Simulation summary

Calculations on tetragonal TaAs$_2$ in I4/mmm with vdW-DF-C09 yield a formation energy of -0.2 eV per atom.

Calculations on hcp Lu with MS2 yield a volume of 28 Å³ per atom. Experiment gives it a volume of 29.50 Å³/atom (diffraction).

With MACE-MPA-0 (machine-learned potential), we obtain for Mn3Co2NiGe6 in Cmmm a volume of 14 Å³ per atom.

With optB88-vdW, we obtain for orthorhombic In$_2$GaP$_3$ in Imm2 a calculated smallest direct gap of 0.450 eV.

With PET-OMAD-S (machine-learned potential), we obtain for tetragonal NaLiHgTe$_2$ in P$\bar{4}$m2 a bulk modulus of 29 GPa.

With DFT-r2SCAN, we obtain for α-YAl$_3$ (-3.6% (0001) biaxial strain) a calculated band gap of 0.0 eV.

With DFT (LDA), we obtain for tetragonal MgHgCl$_4$ in P$\bar{4}$m2 (external pressure of 4 GPa) a calculated band gap of 2.0 eV.

With DFT-PBEsol, we obtain for delta′-NbN in P63/mmc a density of states within about 0.2 eV of the Fermi level of 0.200 states/eV per atom and a mean Fermi velocity of 4.800 10⁵ m/s.

Calculations on orthorhombic Mg$_2$Cd in Cmcm (+2.4% uniaxial deformation along [010]) with MACE-MPA-0 (machine-learned potential) yield an energy relative to the unstrained cell of 1.620 meV/atom and a uniaxial stress, positive in tension of 0.969 GPa.

With DFT-PBEsol, we obtain for cubic ZrSiO$_4$ in F$\bar{4}$3m (in the GeSiO$_4$ lattice) (remark: doubtful) a hole mass (harmonic mean over directions) of 2.977 m_e.

Calculations on tetragonal Mg$_{13}$Tm$_2$Ni$_4$Pb$_4$ in I$\bar{4}$2m with DFT-PBE yield a lattice constant a of 10.02 Å and a lattice constant c of 10.04 Å.

Calculations on B3 MgS (-0.75% uniaxial deformation along [111]) with PBE+D3(BJ) (remark: without LO-TO splitting) yield a highest zone-center phonon frequency of 345 cm⁻¹. In the lab, unstrained MgS (Fm-3m) shows a highest zone-centre phonon of 240 cm⁻¹ (infrared spectroscopy).

Calculations on trigonal Sn$_2$ZnS$_3$ in P$\bar{3}$m1 with DFT-PBE yield a formation energy of -0.4 eV per atom.

Calculations on rhombohedral Ga$_3$AlO$_6$ in R3 (+1.6% (0001) biaxial strain, out-of-plane dimension fixed) with DFT-PBEsol yield a hole mass (harmonic mean over directions) of 1.593 m_e, an energy relative to the unstrained cell of 8.306 meV/atom and a mean in-plane stress, positive in tension of 8.545 GPa.

With DFT-PBE, we obtain for orthorhombic NbV$_3$O$_8$ in Cmmm a density of states within about 0.4 eV of the Fermi level of 0.430 states/eV per atom, a spin polarisation near the Fermi level of 87.99 % and a largest spin moment on one atom of 1.292 μB.

Calculations on monoclinic Y2O3 in C2/m with DFT-PBE yield a calculated smallest direct gap of 4.226 eV. Measurements on Y2O3 (Ia-3) find a band gap of 5.6 eV (approximate).

With r²SCAN+D4, we obtain for trigonal InGa$_3$Se$_2$S$_2$ in P3m1 (+1% (0001) biaxial strain) a calculated smallest direct gap of 1.156 eV.

Calculations on a 2D sheet of InSbSeTe$_2$ (in the BiSbSeTe$_2$ lattice) with RPBE+D3 yield a calculated smallest direct gap of 0.733 eV.

With GW (G₀W₀@PBE), we obtain for Hf3SiO8 in P-43m (on the lattice of Hf3TiO8) a calculated smallest direct gap of 5.837 eV.

With DFT (LDA), we obtain for L12 LaSn3 in Pm-3m (+1.5% uniaxial strain along [001]) (remark: doubtful) a density of states within about 0.2 eV of the Fermi level of 0.609 states/eV per atom and a mean Fermi velocity of 5.969 10⁵ m/s.

Calculations on NbSnC2 in P-4m2 with DFT-PBEsol yield a formation energy of 0.6 eV per atom.

Calculations on TiZrCN in P4/mmm (+3% uniaxial strain along [100]) with SevenNet-0 (machine-learned potential) yield a volume of 12 Å³ per atom.

With PBE+D3(BJ), we obtain for trigonal HfPt$_2$Se$_6$ in P$\bar{3}$m1 (-0.5% uniaxial deformation along [1$\bar{1}$00]) a mean transverse strain of 0.164 %.

Calculations on orthorhombic Nb$_2$V$_3$Mo$_3$ in Pmm2 with DFT-PBE yield a volume of 15 Å³ per atom.

With PET-OMat-S (machine-learned potential), we obtain for tetragonal SnPbGe$_2$ in P$\bar{4}$m2 a formation energy of 0.2 eV per atom.

With vdW-DF-C09, we obtain for TiO$_2$-II (+0.5% uniaxial deformation along [001]) a volume of 10 Å³ per atom. Experiment gives unstrained TiO2 (P42/mnm) a volume of 10.39 Å³/atom (300 K, diffraction).

With PBE+U, we obtain for rhombohedral In$_6$Cr$_2$PtO$_8$ in R$\bar{3}$m a volume of 16 Å³ per atom.

With GW (G₀W₀@PBE), we obtain for hexagonal In$_2$GaAlO$_6$ in P$\bar{6}$m2 a calculated band gap of 3.1 eV.

With DFT-r2SCAN, we obtain for β-TaNO in P2$_1$/c (-2.4% uniaxial deformation along [001]) a volume of 11 Å³ per atom. When unstrained TaNO (P21/c) is measured, the volume is 10.76 Å³/atom (diffraction).

Calculations on TaFePtNi in P4mm with PET-OMat-S (machine-learned potential) yield a bulk modulus of 193 GPa.

Calculations on trigonal VO$_2$ in P$\bar{3}$m1 with PBE+D3(BJ) yield a density of 4.220 g/cm³, a mean distance to the nearest neighbour of 1.942 Å, a lattice constant a of 2.879 Å, a lattice constant c of 4.546 Å and a mean distance from the O site to its 3 nearest neighbours of 1.942 Å. When VO2 (P21/c) is measured, the density is 4.65 g/cm³ (specific gravity).

Calculations on cubic Sn$_8$Ge$_7$C in F$\bar{4}$3m with DFT-r2SCAN yield a density of states within about 0.4 eV of the Fermi level of 0.121 states/eV per atom.